Within PBEsol, Zn4Hg2Se2TeS3 (C2) is found to have a G_H of 23.30 GPa, a VRH-averaged elastic modulus E of 62.14 GPa, a Poisson's ratio (Voigt–Reuss–Hill average) of 0.334, a longitudinal wave speed c_L in a polycrystal of 3.899 km/s and a polycrystalline transverse sound velocity of 1.948 km/s. Within MACE-MPA-0 (machine-learned potential), tetragonal Y₂HfC₃ (I4/mmm, no. 139) is found to have a G_H of 73.88 GPa, a VRH-averaged elastic modulus E of 187.7 GPa, an elastic modulus C11 of 243.5 GPa, an elastic modulus C12 of 73.85 GPa, an elastic modulus C13 of 90.33 GPa and an elastic modulus C33 of 231.1 GPa. orthorhombic Zn₃HgS₃Te (Pmm2, no. 25) was studied in PBEsol, where its G_H equals 23.10 GPa, its VRH-averaged elastic modulus E equals 62.04 GPa, its Poisson's ratio (Voigt–Reuss–Hill average) equals 0.343, its longitudinal wave speed c_L in a polycrystal equals 4.116 km/s, its polycrystalline transverse sound velocity equals 2.013 km/s and its Debye temperature (elastic) equals 238.1 K. ScRuPtSn (I-4m2) was studied in PET-MAD-S 1.6 (machine-learned potential), where its G_H equals 71.47 GPa, its VRH-averaged elastic modulus E equals 186.7 GPa, its elastic modulus C11 equals 231.1 GPa, its elastic modulus C12 equals 117.4 GPa, its elastic modulus C13 equals 130.2 GPa and its elastic modulus C33 equals 228.8 GPa. tetragonal CdHg₂Zn₂Te₅ (I4̄m2, no. 119) was studied in MACE-MPA-0 (machine-learned potential), where its G_H equals 15.46 GPa, its VRH-averaged elastic modulus E equals 40.85 GPa, its elastic modulus C11 equals 63.62 GPa, its elastic modulus C12 equals 17.92 GPa, its elastic modulus C13 equals 32.21 GPa and its elastic modulus C33 equals 51.79 GPa. rhombohedral NaAsSe₂ (R3̄m, no. 166) was studied in vdW-DF-cx, where its G_H equals 26.33 GPa, its VRH-averaged elastic modulus E equals 65.00 GPa, its elastic modulus C11 equals 88.33 GPa, its elastic modulus C12 equals 21.17 GPa and its elastic modulus C13 equals 23.45 GPa. trigonal Ru₃AlNi₂ (P3m1, no. 156) was studied in HSE06, where its G_H equals 122.8 GPa, its VRH-averaged elastic modulus E equals 316.6 GPa, its elastic modulus C11 equals 436.4 GPa, its elastic modulus C12 equals 160.8 GPa, its elastic modulus C13 equals 151.6 GPa and its elastic modulus C33 equals 449.9 GPa. chalcopyrite magnesium silicon nitride (I4̄2d, no. 122) was studied in PBEsol, where its G_H equals 96.57 GPa, its VRH-averaged elastic modulus E equals 245.8 GPa, its elastic modulus C11 equals 312.1 GPa, its elastic modulus C12 equals 97.82 GPa and its elastic modulus C13 equals 156.8 GPa. Experimentally, MgSiN2 (Pna21) has a shear modulus of 113 GPa (powder) and a Young's modulus of 281 GPa (powder). NaY2AgSe4 (P2/m) was studied in PBEsol, where its G_H equals 22.39 GPa, its VRH-averaged elastic modulus E equals 58.99 GPa, its Poisson's ratio (Voigt–Reuss–Hill average) equals 0.317, its longitudinal wave speed c_L in a polycrystal equals 3.921 km/s and its polycrystalline transverse sound velocity equals 2.029 km/s. monoclinic TiWC (Cm, no. 8) was studied in PET-OMAD-S (machine-learned potential), where its G_H equals 126.5 GPa, its VRH-averaged elastic modulus E equals 324.6 GPa, its Poisson's ratio (Voigt–Reuss–Hill average) equals 0.282, its longitudinal wave speed c_L in a polycrystal equals 6.185 km/s, its polycrystalline transverse sound velocity equals 3.406 km/s and its Debye temperature (elastic) equals 488.7 K. Within MACE-MPA-0 (machine-learned potential), orthorhombic Co₄HfTaSi₄ (Cmmm, no. 65) is found to have a G_H of 105.5 GPa, a VRH-averaged elastic modulus E of 270.2 GPa, a Poisson's ratio (Voigt–Reuss–Hill average) of 0.280, a longitudinal wave speed c_L in a polycrystal of 6.178 km/s, a polycrystalline transverse sound velocity of 3.414 km/s and a Debye temperature (elastic) of 481.9 K. Within MACE-MPA-0 (machine-learned potential), Nb3WMo4 (P4/mmm) is found to have a G_H of 92.12 GPa, a VRH-averaged elastic modulus E of 249.0 GPa, an elastic modulus C11 of 507.6 GPa, an elastic modulus C12 of 162.4 GPa, an elastic modulus C13 of 165.5 GPa and an elastic modulus C33 of 513.6 GPa. Within PET-OMat-S (machine-learned potential), trigonal LiTlHfF₆ (P312, no. 149) is found to have a G_H of 9.53 GPa, a VRH-averaged elastic modulus E of 25.37 GPa, an elastic modulus C11 of 44.14 GPa, an elastic modulus C12 of 21.68 GPa, an elastic modulus C13 of 16.30 GPa and an elastic modulus C33 of 32.00 GPa. tetragonal Sr₂AgGa (P4/mmm, no. 123) was studied in MACE-MPA-0 (machine-learned potential), where its G_H equals 18.02 GPa, its VRH-averaged elastic modulus E equals 44.00 GPa, its elastic modulus C11 equals 48.27 GPa, its elastic modulus C12 equals 11.30 GPa, its elastic modulus C13 equals 17.84 GPa and its elastic modulus C33 equals 46.36 GPa. Within PBEsol, monoclinic TiAl₇ (P2/m, no. 10) is found to have a G_H of 45.30 GPa, a VRH-averaged elastic modulus E of 117.1 GPa, a Poisson's ratio (Voigt–Reuss–Hill average) of 0.293, a longitudinal wave speed c_L in a polycrystal of 7.112 km/s, a polycrystalline transverse sound velocity of 3.850 km/s and a Debye temperature (elastic) of 506.8 K. Within PET-MAD-S 1.6 (machine-learned potential), Ba3Pt2AuAs3 (R32) is found to have a G_H of 30.04 GPa, a VRH-averaged elastic modulus E of 77.35 GPa, a highest zone-center phonon frequency of the computed cell of 200.4 cm^-1, a mixing enthalpy with respect to P6̄m2 BaAuAs and P6̄m2 BaPtAs of -1.055 meV/atom, a Poisson's ratio (Voigt–Reuss–Hill average) of 0.287 and a longitudinal wave speed c_L in a polycrystal of 3.440 km/s. MgZrRh (P4/nmm) was studied in PET-OMat-S (machine-learned potential), where its G_H equals 50.47 GPa, its VRH-averaged elastic modulus E equals 125.8 GPa, its elastic modulus C11 equals 153.3 GPa, its elastic modulus C12 equals 72.96 GPa, its elastic modulus C13 equals 56.55 GPa and its elastic modulus C33 equals 95.59 GPa. Within MACE-MPA-0 (machine-learned potential), Ba2Ca8ZnCd (I4/mmm) is found to have a G_H of 9.85 GPa, a VRH-averaged elastic modulus E of 24.75 GPa, a highest zone-center phonon frequency of the computed cell of 151.5 cm^-1, a mixing enthalpy with respect to P4/mmm BaCa₄Zn and P4/mmm BaCa₄Cd of 2.864 meV/atom, a Poisson's ratio (Voigt–Reuss–Hill average) of 0.257 and a longitudinal wave speed c_L in a polycrystal of 3.358 km/s. Within PET-MAD-S 1.6 (machine-learned potential), tetragonal Cu₂CdTiS₄ (I4̄2m, no. 121) is found to have a G_H of 18.46 GPa, a VRH-averaged elastic modulus E of 51.37 GPa, an elastic modulus C11 of 93.83 GPa, an elastic modulus C12 of 74.12 GPa, an elastic modulus C13 of 69.89 GPa and an elastic modulus C33 of 93.02 GPa. In3Ga2AlN6 (Pmm2) was studied in PBEsol, where its G_H equals 74.37 GPa, its VRH-averaged elastic modulus E equals 193.4 GPa, its Poisson's ratio (Voigt–Reuss–Hill average) equals 0.300, its empirically estimated Vickers hardness equals 11.23 GPa and its longitudinal wave speed c_L in a polycrystal equals 6.442 km/s. LuWN3 (R3c) was studied in PBEsol, where its G_H equals 45.72 GPa, its VRH-averaged elastic modulus E equals 127.1 GPa, its elastic modulus C11 equals 390.1 GPa, its elastic modulus C12 equals 197.3 GPa and its elastic modulus C13 equals 118.7 GPa. trigonal InGa₃N₂As₂ (P3m1, no. 156) was studied in PET-MAD-S 1.6 (machine-learned potential), where its G_H equals 33.19 GPa, its VRH-averaged elastic modulus E equals 88.72 GPa, its elastic modulus C11 equals 121.0 GPa, its elastic modulus C12 equals 55.98 GPa, its elastic modulus C13 equals 74.88 GPa and its elastic modulus C33 equals 188.8 GPa. Within PET-OMAD-S+D3(BJ) (machine-learned potential), rhombohedral ordered Mg₀.₂Zn₀.₈O (R3m, no. 160) is found to have a G_H of 38.24 GPa, a VRH-averaged elastic modulus E of 105.3 GPa, an elastic modulus C11 of 212.7 GPa, an elastic modulus C12 of 118.0 GPa, an elastic modulus C13 of 101.9 GPa and an elastic modulus C33 of 221.7 GPa. Within PET-OMAD-S (machine-learned potential), orthorhombic BaMg₂As₂ (Fddd, no. 70) is found to have a G_H of 17.60 GPa, a VRH-averaged elastic modulus E of 46.60 GPa, a Poisson's ratio (Voigt–Reuss–Hill average) of 0.324, a longitudinal wave speed c_L in a polycrystal of 4.049 km/s, a polycrystalline transverse sound velocity of 2.066 km/s and a Debye temperature (elastic) of 229.6 K.